Task: estimate the PET-MAD-S 1.6 (machine-learned potential) result for Cd₃ZnS₂TeSe [Pm] (2 + 2 superlattice).
Answer: E_form -0.7 eV atom⁻¹

Q: What does r2SCAN meta-GGA give for MnFeCoNi₂ [Pc] (2 + 2 superlattice) (remark: doubtful: it includes the strain energy of another functional's geometry)?
A: The E_form is 0.0 eV atom⁻¹.

Task: estimate the DFT (PBEsol) result for C15 ZrIr₂.
Answer: E_form -0.7 eV atom⁻¹

Q: What does DFT (PBEsol) give for MgGeP2 [I-42d]?
A: The E_form is -0.3 eV atom⁻¹.

Task: estimate the PET-OMat-S (machine-learned potential) result for Al₂Ga₂P₃As [Amm2] (1 + 1 superlattice).
Answer: E_form -0.5 eV atom⁻¹

Task: estimate the r2SCAN+D4 result for CuAu-ordered copper indium disulfide [P4̄m2] (remark: doubtful: it includes the strain energy of another functional's geometry).
Answer: E_form -0.7 eV atom⁻¹
Experimentally, CuInS2 (I-42d) has a formation enthalpy of -222 kJ/mol (give or take 0.034, from 902 to 1,110 K, by Knudsen-cell mass spectrometry).

Q: What does r2SCAN meta-GGA give for HfWC [P3m1] (remark: doubtful: it includes the strain energy of another functional's geometry)?
A: The E_form is -0.5 eV atom⁻¹.

Q: What does DFT (PBE) give for CdZnSe₂ [P6₃mc]?
A: The E_form is -0.6 eV atom⁻¹.

Task: estimate the MACE-MPA-0 (machine-learned potential) result for HfZr2MoC4 [Cm].
Answer: E_form -0.2 eV atom⁻¹

Task: estimate the DFT-LDA result for BaCaNb₂O₆ [Amm2] (remark: doubtful: it includes the strain energy of another functional's geometry).
Answer: E_form -3.2 eV atom⁻¹

Task: estimate the rev-vdW-DF2 result for SnGeSeTe [Pmc2₁].
Answer: E_form -0.2 eV atom⁻¹

Q: What does PET-MAD-S 1.6+D3(BJ) (machine-learned potential) give for a two-dimensional structure of BiSbSe₂Te?
A: The E_form is -0.2 eV atom⁻¹.

Task: estimate the r2SCAN+rVV10 result for WMoSe₂S₂ [P3m1] (4 + 4 superlattice).
Answer: E_form -0.8 eV atom⁻¹

Q: What does DFT (PBE) give for Ni₇Sn₄ [P6̄m2]?
A: The E_form is -0.2 eV atom⁻¹.

Q: What does DFT (PBE) give for Nb₄AlGaC₂ [P6̄m2] (1 + 1 superlattice)?
A: The E_form is -0.6 eV atom⁻¹.

Q: What does DFT (PBE) give for Mg₃AsP [P4̄2m] (2 + 2 superlattice) (remark: doubtful: it includes the strain energy of another functional's geometry)?
A: The E_form is -0.4 eV atom⁻¹.

Task: estimate the DFT (PBE) result for YAgSn [P63mc].
Answer: E_form -0.6 eV atom⁻¹

Q: What does PET-OMAD-S (machine-learned potential) give for ZrPtSi₂ [Pmn2₁]?
A: The E_form is -0.8 eV atom⁻¹.

Q: What does DFT (PBEsol) give for K₂BrI [C2/m] (remark: doubtful: it includes the strain energy of another functional's geometry)?
A: The E_form is -1.7 eV atom⁻¹.

Q: What does PET-OMat-S (machine-learned potential) give for CoPdPtNi₂ [Pc] (2 + 2 superlattice)?
A: The E_form is 0.0 eV atom⁻¹.

Task: estimate the MACE-MPA-0 (machine-learned potential) result for MnSb [P63/mmc].
Answer: E_form -0.1 eV atom⁻¹
As measured, it has a formation enthalpy of -27.2 kJ/mol, or -0.141 eV/atom (hexagonal, 298 K).

Task: estimate the SevenNet-l3i5 (machine-learned potential) result for Mg₂SnGeO₆ [Cm] (1 + 1 superlattice).
Answer: E_form -2.0 eV atom⁻¹

Q: What does DFT-LDA give for Ta₄NbVN₆ [P6̄] (2 + 2 superlattice) (remark: doubtful: it includes the strain energy of another functional's geometry)?
A: The E_form is -1.5 eV atom⁻¹.

Q: What does SCAN give for wurtzite gallium(III) antimonide [P6₃mc] (remark: doubtful: it includes the strain energy of another functional's geometry)?
A: The E_form is -0.1 eV atom⁻¹.
In the lab, GaSb (F-43m) shows a formation enthalpy of -41.8 kJ/mol (298 K).